Computed values

Task: estimate the HSE06 result for MgZn$_{2}$O$_{3}$ (P$\bar{3}$m1, #164) (-0.8% (0001) biaxial strain).
Answer: cell volume per atom 9.5 Å³/atom

Task: estimate the MACE-MPA-0 (machine-learned potential) result for In5GaP2As4 (P4mm) (at 4.5 GPa).
Answer: cell volume per atom 20.9 Å³/atom

Q: What does HSE06 give for Mg$_{2}$Zn$_{3}$S$_{2}$Se$_{3}$ (Imm2, #44)?
A: The cell volume per atom is 23.0 Å³/atom.

Task: estimate the HISS result for Y$_{3}$FeMg$_{5}$ (P$\bar{6}$2m, #189) (remark: not the ground state).
Answer: cell volume per atom 25.6 Å³/atom

Q: What does PBEsol give for Sb$_{4}$Te$_{4}$Se$_{3}$S (P1, #1)?
A: The cell volume per atom is 28.9 Å³/atom.

Q: What does r2SCAN give for GeMg$_{4}$O$_{5}$ (I4/mmm, #139) (at p = 10 GPa)?
A: The cell volume per atom is 9.6 Å³/atom.

Task: estimate the r2SCAN result for Y$_{4}$PdAu$_{2}$Zn (R$\bar{3}$m, #166) (uniaxial strain ∥ [11$\bar{2}$0]: +1%).
Answer: cell volume per atom 22.6 Å³/atom

In the lab, unstrained MnB4 (C2/m) shows a volume of 7.33 Å³/atom (diffraction).
Task: estimate the PET-OMat-S (machine-learned potential) result for MnB$_{4}$ (Pnnm, #58) (uniaxial strain ∥ [100]: +2.25%).
Answer: cell volume per atom 7.3 Å³/atom

Task: estimate the r2SCAN result for In$_{2}$YAl$_{2}$N$_{5}$ (I$\bar{4}$m2, #119).
Answer: cell volume per atom 13.8 Å³/atom

Experiment gives HgSe (F-43m) at ambient pressure a volume of 28.07 Å³/atom (diffraction).
Task: estimate the r2SCAN+D3(BJ) result for cinnabar-type HgSe (P3$_{2}$21, #154) (at p = 0.5 GPa).
Answer: cell volume per atom 25.9 Å³/atom

Q: What does PBEsol give for CuSnCl$_{3}$ (Pm, #6)?
A: The cell volume per atom is 26.6 Å³/atom.

Task: estimate the rev-vdW-DF2 result for TiTeSe2 (Pm) (+2.4% uniaxial strain along [100]).
Answer: cell volume per atom 23.4 Å³/atom

Task: estimate the r2SCAN result for Sr2Ti2Sb2OF2 (I4/mmm) (+1.5% biaxial strain in the (001) plane).
Answer: cell volume per atom 19.9 Å³/atom

Task: estimate the PBEsol result for Ag3Ru4 (R-3m) (+1% biaxial strain in the (0001) plane).
Answer: cell volume per atom 15.0 Å³/atom

Q: What does HSE06 give for rhombohedral double perovskite Ba$_{2}$BiTaO$_{6}$?
A: The cell volume per atom is 15.7 Å³/atom.

Q: What does PBEsol give for YCu$_{2}$BiO$_{2}$Se$_{2}$ (Cmm2, #35) (P4mm configuration)?
A: The cell volume per atom is 16.3 Å³/atom.

Q: What does SevenNet-0+D3(BJ) (machine-learned potential) give for Ce2HfO6 (P-3m1) (-3% uniaxial strain along [0001])?
A: The cell volume per atom is 12.3 Å³/atom.

Q: What does HSE06 give for B5AlN4P2 (R3)?
A: The cell volume per atom is 8.8 Å³/atom.

Q: What does MACE-MPA-0 (machine-learned potential) give for Ta$_{2}$Cu$_{3}$ (I4/mmm, #139)?
A: The cell volume per atom is 14.5 Å³/atom.

Q: What does r2SCAN give for ScGe$_{2}$ (Cmcm, #63) (-0.8% (001) biaxial strain)?
A: The cell volume per atom is 18.2 Å³/atom.

Q: What does MACE-MPA-0 (machine-learned potential) give for Cd$_{2}$ZnSe$_{2}$Te (P3m1, #156)?
A: The cell volume per atom is 30.0 Å³/atom.

Q: What does PBEsol give for W$_{3}$Ge (Pm$\bar{3}$n, #223)?
A: The cell volume per atom is 15.1 Å³/atom.

Measurements on FeAl (Pm-3m) find a volume of 12.32 Å³/atom (diffraction).
Task: estimate the r2SCAN result for FeAl (R$\bar{3}$m, #166) (remark: not the ground state).
Answer: cell volume per atom 13.1 Å³/atom

Task: estimate the HSE06 result for In$_{3}$GeBi (P2$_{1}$/m, #11).
Answer: cell volume per atom 26.6 Å³/atom